Simulation summary

With r2SCAN meta-GGA, we obtain for Ag<sub>6</sub>InSn (Pmm2) a lattice constant a of 3.019 Å, a lattice constant b of 9.503 Å, a lattice constant c of 5.344 Å, a density of 9.537 g/cm³, a mean distance to the nearest neighbour of 2.908 Å and a shortest distance from Ag to its first shell of neighbours of 2.861 Å.

Calculations on CoCu (C2/m) (+1.6% axial strain in the [100] direction) with GGA-PBE yield a lattice constant a of 9.232 Å, a lattice constant b of 2.501 Å, a lattice constant c of 4.444 Å, a density of 8.834 g/cm³, a mean distance to the nearest neighbour of 2.466 Å and a shortest distance from Cu to its first shell of neighbours of 2.483 Å.

Calculations on spinel cadmium indium selenide (+1.6% axial strain in the [111] direction) with GGA-PBE yield a lattice constant a of 11.61 Å, a density of 5.591 g/cm³, a mean distance to the nearest neighbour of 2.730 Å, a shortest distance from In to its first shell of neighbours of 2.790 Å, a longest distance from In to its first shell of neighbours of 2.797 Å and a mean transverse strain of -0.402 %. In experiments on unstrained CdIn2Se4 (tetragonal pseudocubic, P-42m), the density is 5.54 g/cm³.

Calculations on CrNbS<sub>2</sub>O<sub>10</sub> (P4) with GGA-PBEsol yield a lattice constant a of 6.439 Å, a lattice constant c of 3.824 Å, a density of 3.866 g/cm³, a mean distance to the nearest neighbour of 1.580 Å, a shortest distance from Nb to its first shell of neighbours of 1.907 Å and a longest distance from Nb to its first shell of neighbours of 2.025 Å.

Calculations on PbRuN<sub>2</sub> (R3m) with rev-vdW-DF2 yield a lattice constant a of 3.268 Å, a lattice constant c of 20.53 Å, a density of 8.820 g/cm³ and a mean distance to the nearest neighbour of 2.009 Å.

With r2SCAN meta-GGA, we obtain for Co<sub>7</sub>Ni (Pmm2) (+0.75% (001) biaxial strain) a lattice constant a of 4.031 Å, a lattice constant b of 4.986 Å, a lattice constant c of 4.253 Å, a density of 9.155 g/cm³, a mean distance to the nearest neighbour of 2.457 Å and a shortest distance from Ni to its first shell of neighbours of 2.463 Å.

Calculations on Sr<sub>2</sub>MgB<sub>2</sub>O<sub>6</sub> (C2/m) (-0.75% (010) biaxial strain) with GGA-PBE yield a lattice constant a of 9.057 Å, a lattice constant b of 5.207 Å, a lattice constant c of 6.149 Å, a density of 4.143 g/cm³, a mean distance to the nearest neighbour of 1.670 Å and a shortest distance from O to its first shell of neighbours of 1.380 Å. When Sr2MgB2O6 (C2/m) is measured, a = 9.046, b = 5.158, c = 6.103 Å (single crystal, 113 K, single-crystal X-ray diffraction, on the paper's own axes).

With GGA-PBE, we obtain for TaNbSe<sub>3</sub> (P2<sub>1</sub>/m) (at 6 GPa) a lattice constant a of 6.473 Å, a lattice constant b of 3.356 Å, a lattice constant c of 9.066 Å, a density of 8.855 g/cm³, a mean distance to the nearest neighbour of 2.561 Å and a shortest distance from Se to its first shell of neighbours of 2.517 Å.

With GGA-PBEsol, we obtain for ordered AlAs<sub>0.8</sub>Sb<sub>0.2</sub> (I-4m2) a lattice constant a of 4.091 Å, a lattice constant c of 28.82 Å, a density of 3.830 g/cm³, a mean distance to the nearest neighbour of 2.489 Å, a shortest distance from Al to its first shell of neighbours of 2.474 Å and a longest distance from Al to its first shell of neighbours of 2.616 Å.

Calculations on Sn<sub>4</sub>S<sub>3</sub>SeTe<sub>4</sub> (P3m1) with rev-vdW-DF2 yield a lattice constant a of 3.927 Å, a lattice constant c of 24.62 Å, a density of 5.858 g/cm³ and a mean distance to the nearest neighbour of 2.787 Å.

With GGA-PBE, we obtain for Ga<sub>3</sub>PAs<sub>2</sub> (P3m1) (+0.75% (0001) biaxial strain) a lattice constant a of 4.035 Å, a lattice constant c of 9.780 Å, a density of 4.695 g/cm³, a mean distance to the nearest neighbour of 2.442 Å, a shortest distance from Ga to its first shell of neighbours of 2.389 Å and a longest distance from Ga to its first shell of neighbours of 2.487 Å.

With GGA-PBEsol, we obtain for orthorhombic nickel monogermanide (Pnma) a lattice constant a of 5.324 Å, a lattice constant b of 3.433 Å, a lattice constant c of 5.740 Å, a density of 8.313 g/cm³ and a mean distance to the nearest neighbour of 2.324 Å. When it is measured, a = 5.4, b = 3.45, c = 5.85 Å (powder, X-ray diffraction, on the paper's own axes).

With r2SCAN meta-GGA, we obtain for alpha-ruthenium tetraphosphide (P2<sub>1</sub>/c) a lattice constant a of 4.697 Å, a lattice constant b of 4.685 Å, a lattice constant c of 7.117 Å, a density of 4.837 g/cm³, a mean distance to the nearest neighbour of 2.210 Å and a β of the conventional cell of 99.49 °. As measured, RuP4 (P21/c) has a density of 4.86 g/cm³ (r (CdP4 type), 298 K, X-ray density).

With PBE+D3(BJ), we obtain for MoSTe (R3m) (+2.4% (0001) biaxial strain) a lattice constant a of 3.404 Å, a lattice constant c of 18.67 Å, a density of 6.798 g/cm³, a mean distance to the nearest neighbour of 2.533 Å, a shortest distance from S to its first shell of neighbours of 2.437 Å and a longest distance from S to its first shell of neighbours of 2.437 Å.

With GGA-PBEsol, we obtain for GeHf<sub>2</sub>N<sub>4</sub> (P2<sub>1</sub>/m) (at 5 GPa) a lattice constant a of 8.480 Å, a lattice constant b of 3.322 Å, a lattice constant c of 7.764 Å, a density of 8.247 g/cm³, a mean distance to the nearest neighbour of 1.928 Å and a mean distance from the Hf site to its 4 nearest neighbours of 2.039 Å.

With GGA-PBE, we obtain for HfV<sub>2</sub>MoN<sub>4</sub> (P2/m) a lattice constant a of 4.963 Å, a lattice constant b of 2.887 Å, a lattice constant c of 5.557 Å, a density of 9.018 g/cm³, a mean distance to the nearest neighbour of 2.141 Å and a β of the conventional cell of 90.13 °.

Calculations on ordered Ga<sub>0.5</sub>Al<sub>1.5</sub>O<sub>3</sub> (R-3) with GGA-PBEsol yield a lattice constant a of 4.848 Å, a lattice constant c of 13.91 Å, a density of 4.342 g/cm³, a mean distance to the nearest neighbour of 1.866 Å, a shortest distance from O to its first shell of neighbours of 1.842 Å and a longest distance from O to its first shell of neighbours of 2.007 Å.

Calculations on sodium lanthanum titanate (P4/mmm) with GGA-PBE yield a lattice constant a of 3.895 Å, a lattice constant c of 7.877 Å, a density of 4.914 g/cm³ and a mean distance to the nearest neighbour of 2.099 Å.

Calculations on Sc<sub>3</sub>AlO<sub>6</sub> (Cm) (+0.8% axial strain in the [010] direction) with GGA-PBE yield a lattice constant a of 11.41 Å, a lattice constant b of 3.133 Å, a lattice constant c of 6.758 Å, a density of 3.686 g/cm³, a mean distance to the nearest neighbour of 1.977 Å and a shortest distance from O to its first shell of neighbours of 1.846 Å.

Calculations on CoNiO<sub>2</sub> (R-3m) (-3.6% (0001) biaxial strain) with GGA-PBE yield a lattice constant a of 2.807 Å, a lattice constant c of 15.74 Å, a density of 6.936 g/cm³, a mean distance to the nearest neighbour of 2.077 Å, a shortest distance from Co to its first shell of neighbours of 2.101 Å and a longest distance from Co to its first shell of neighbours of 2.101 Å.

Calculations on CdHgSTe (Pmm2) with r2SCAN meta-GGA yield a lattice constant a of 4.430 Å, a lattice constant b of 4.435 Å, a lattice constant c of 6.184 Å, a density of 6.460 g/cm³, a mean distance to the nearest neighbour of 2.649 Å and a shortest distance from Cd to its first shell of neighbours of 2.584 Å.

Calculations on Cd5ZnS5Se (P2) (+3% uniaxial strain along [001]) with r2SCAN meta-GGA yield a lattice constant a of 5.788 Å, a lattice constant b of 5.755 Å, a lattice constant c of 9.500 Å, a density of 4.793 g/cm³, a mean distance to the nearest neighbour of 2.479 Å and a shortest distance from Zn to its first shell of neighbours of 2.361 Å.

Calculations on CoFe (P2<sub>1</sub>/m) with GGA-PBEsol yield a lattice constant a of 2.427 Å, a lattice constant b of 3.946 Å, a lattice constant c of 4.624 Å, a density of 8.751 g/cm³, a mean distance to the nearest neighbour of 2.392 Å and a β of the conventional cell of 100.4 °. Measurements on CoFe (wairauite, Pm-3m) find a density of 8.23 g/cm³ (calculated from X-ray cell).

With PBE+D3(BJ), we obtain for LiSbO<sub>2</sub> (P3m1) (at 4 GPa) a lattice constant a of 3.794 Å, a density of 4.814 g/cm³, a mean distance to the nearest neighbour of 2.099 Å and a change in volume of -6.377 %.